Simulation summary

* Pd8InSb2 (C2/m): DFT (r2SCAN) ΔH_f -0.44 eV per atom
* trigonal Cl₆KMgSm (P3̄1c, #163): r2SCAN+rVV10 shifted to the HSE06 gap refractive index in the long-wavelength limit 1.66, optical dielectric constant 2.75, refractive index at a wavelength of 589 nm 1.68, Δn(λ → ∞) 0.024, birefringence at a wavelength of 589 nm 0.026, V-number 44
* hexagonal AsK₂Na (P6₃/mmc, #194): r2SCAN+rVV10 shifted to the HSE06 gap calculated absorption onset energy minus bandgap 0.21 eV, direct absorption edge (α = 10 μm⁻¹) 2.11 eV, optical absorption coefficient for vertical transitions at a wavelength of 589 nm 9.9 per μm, η_max of an ideal 0.5 μm thick solar cell (direct transitions only) 22.4 %
* orthorhombic InNi₃Y₃ (Cmcm, #63): DFT (r2SCAN) color coordinate L* 79, a* value 0.00, b* (CIELAB color) 1, metric chroma C*_ab 1
* La2Rh3AuAs4 (P-4m2): DFT (r2SCAN) intensity reflection coefficient at 450 nm 42 %, intensity reflection coefficient at 550 nm 42 %, intensity reflection coefficient at 633 nm 42 %, intensity reflection coefficient at 650 nm 43 %
* tetragonal Al₂F₁₁Sr₂Tl (I4/mmm, #139): r2SCAN shifted to the HSE06 gap refractive index in the long-wavelength limit 1.50, optical dielectric constant 2.25, refractive index at a wavelength of 589 nm 1.51, Δn(λ → ∞) 0.002, birefringence at a wavelength of 589 nm 0.003, V-number 66
* tetragonal F₄In₂Mn (I4/mmm, #139): r2SCAN+U slope of E_g versus pressure -23.7 meV/GPa, calculated derivative of the band gap with respect to ln V 1.22 eV, calculated change in the smallest direct energy gap per unit volumetric strain 0.96 eV, relative change in magnetic moment per unit volumetric strain, (dM/M)/(dV/V) 0.04, modulus of hydrostatic compression 51.5 GPa
* monoclinic Ca₂PPd (P2₁/m, #11): DFT (r2SCAN) unscreened Drude plasma frequency ħω_p 2.23 eV, lowest principal unscreened plasma frequency 1.21 eV, ħω of the lowest plasmon 0.78 eV, width of the transparency window above the plasmon 0.00 eV, solar absorptance α_s (opaque) 61 %, visible light transmittance of a 10 nm film 31 %
* monoclinic F₄Fe (P2₁/c, #14): r2SCAN+U+rVV10 magnetic moment per atom 0.00 μ_B/atom
* Ni4PtIn (F-43m): DFT (r2SCAN) bulk elastic modulus 197 GPa
* orthorhombic Pt₂YZn (Pnma, #62): DFT (r2SCAN) density of states at the Fermi energy including spin-orbit interaction 0.48 per eV per atom, cohesive energy E_c including the spin-orbit interaction 4.92 eV per atom
* monoclinic CH₆MnN₁₀ (P2₁/c, #14): hybrid DFT (HSE06) calculated band gap 4.05 eV
* monoclinic Cl₂I₄K₂Pu (C2/m, #12): r2SCAN+rVV10 ΔH_f -1.66 eV per atom
* monoclinic Al₃Ge₉La₈ (C2/m, #12): DFT (r2SCAN) 5d-projected local density of states at the Fermi level per eV per lanthanum atom 0.56, 4f-projected local density of states at the Fermi level per eV per lanthanum atom 0.054, 3p-projected local density of states at the Fermi level per eV per aluminum atom 0.13, 4s-projected local density of states at the Fermi level per eV per germanium atom 0.026, 4p-projected local density of states at the Fermi level per eV per germanium atom 0.21
* tetragonal CrO₆RhSn (P4₂nm, #102): r2SCAN+U bulk elastic modulus 224 GPa
* orthorhombic AsSbTe₃ (Pnma, #62): r2SCAN + spin-orbit coupling SOC-induced valence-band spin splitting 0.00 meV, VB spin-splitting coefficient α 0.00 eV Å, CB spin splitting 0.00 meV, spin-splitting coefficient α_CB 0.00 eV Å
* orthorhombic AlIrSi (Pmn2₁, #31): DFT (r2SCAN) worst-axis resistivity scaling figure of merit ρ_0 × λ 29.9 ×10⁻¹⁶ Ω m²
* tetragonal AcHLiN (P4/nmm, #129): DFT (r2SCAN) slope of E_g versus pressure -30.4 meV/GPa, calculated derivative of the band gap with respect to ln V 2.09 eV, calculated change in the smallest direct energy gap per unit volumetric strain 0.62 eV, modulus of hydrostatic compression 68.8 GPa
* triclinic O₅SeTa (P1, #1): DFT (r2SCAN) 5d orbital population per Ta atom (occupied states) 2.4, band center ε_5d − E_VBM of occupied Ta states -3.27 eV, 4p orbital population per Se atom (occupied states) 1.7, band center ε_4p − E_VBM of occupied Se states -5.49 eV, 2p orbital population per O atom (occupied states) 4.8, band center ε_2p − E_VBM of occupied O states -2.44 eV
* YMg2Al2 (I4/mmm): DFT (r2SCAN) mean interband ε″ (800–2500 nm) 36
* NaLaScNbO6 (C2/m): DFT (r2SCAN) average electron effective mass 0.94 m₀
* NaLiHSiB3O8 (P21/c): DFT (r2SCAN) energy separation ΔE to the next valence band 0.00 eV
* monoclinic Ba₂P₃Zn₂ (C2/m, #12): r2SCAN+rVV10 Pugh ratio (K/G) 1.48, speed of longitudinal sound waves 4.57 km/s, speed of sound (transverse waves) 2.72 km/s, average sound velocity 3.01 km/s, θ_D 310 K, κ_L,min 0.67 W/(m K)
* K3CeF8 (Pm-3m): DFT (r2SCAN) average volume of potassium atoms by Bader partitioning 18.7 Å3, average volume of cerium atoms by Bader partitioning 14.8 Å3, average volume of fluorine atoms by Bader partitioning 16.1 Å3
* monoclinic F₈Li₂NaPb (P2/m, #10): DFT (r2SCAN) magnetic moment per atom 0.08 μ_B/atom
* orthorhombic AuGa₃Mg₂ (Pmm2, #25): DFT (r2SCAN) ⟨q_Bader⟩(Mg) 1.61 e, ⟨q_Bader⟩(Au) -1.60 e, ⟨q_Bader⟩(Ga) -0.54 e
* orthorhombic In₉La₁₁Ni₄ (Cmmm, #65): DFT (r2SCAN) (remark: metallic, and in good metals electrons carry most of the heat) Pugh ratio (K/G) 1.98, speed of longitudinal sound waves 3.58 km/s, speed of sound (transverse waves) 1.97 km/s, average sound velocity 2.19 km/s, θ_D 217 K, κ_L,min 0.46 W/(m K)
* rhombohedral InO₃Y (R3̄c, #167): DFT (r2SCAN) volume 13.2 Å³/atom; vs lab value: InO3Y (P63cm): volume = 13.86 Å³/atom (diffraction)
* monoclinic ClI₅Rb₆ (C2/m, #12): r2SCAN+rVV10 4p orbital population per Rb atom (occupied states) 6.0, band center ε_4p − E_VBM of occupied Rb states -9.38 eV, 5p orbital population per I atom (occupied states) 5.7, band center ε_5p − E_VBM of occupied I states -0.46 eV, 3p orbital population per Cl atom (occupied states) 5.8, band center ε_3p − E_VBM of occupied Cl states -1.33 eV
* monoclinic Ga₂MnPt₃ (C2/m, #12): DFT (r2SCAN) average volume of manganese atoms by Bader partitioning 10.1 Å3, average volume of platinum atoms by Bader partitioning 18.7 Å3, average volume of gallium atoms by Bader partitioning 11.1 Å3
* tetragonal In₄Mg₃Sc (I4/mmm, #139): DFT (r2SCAN) average volume of scandium atoms by Bader partitioning 13.8 Å3, average volume of magnesium atoms by Bader partitioning 7.8 Å3, average volume of indium atoms by Bader partitioning 35.2 Å3
* tetragonal AlAuCu (I4mm, #107): DFT (r2SCAN) (remark: metallic, and in good metals electrons carry most of the heat) Pugh ratio (K/G) 3.70, speed of longitudinal sound waves 4.27 km/s, speed of sound (transverse waves) 1.90 km/s, average sound velocity 2.15 km/s, θ_D 263 K, κ_L,min 0.76 W/(m K)